Experiment gives V2O5 (Pmmn) a smallest direct gap of 2.3 eV (powder, diffuse reflectance).
Q: What does hybrid DFT (HSE06) give for alpha-V2O5 (Pmmn)?
A: The calculated direct band gap is 3.74 eV.

Q: What does DFT (r2SCAN) give for CoLiSe₄Ta (R3m)?
A: The energy above the lowest-energy combination of other phases is 55 meV/atom and the DOS at the Fermi level is 0.45 per eV per atom.